- Hg₂MgTe₃ in No. 36: HSE06 hybrid DFT electron band mass 0.09 m0
- Ga₃Zn₃Zr₂ in No. 47: HSE06 hybrid DFT N(E) within ~0.4 eV of EF 0.217 states/eV per atom
- LaPd2Sn2 in C2/m: r2SCAN meta-GGA minimum nearest-neighbour distance 2.653 Å
- Ag₅SbS₄ in No. 36, Cd_Sb center, 1/4 substitution: BEEF-vdW computed largest energy gap near the Fermi level 0.693 eV, computed HOMO-LUMO gap 0.000 eV [expt.: undoped Ag5SbS4 (stephanite, Cmc21): band gap = 1.62 eV (powder, diffuse reflectance spectroscopy)]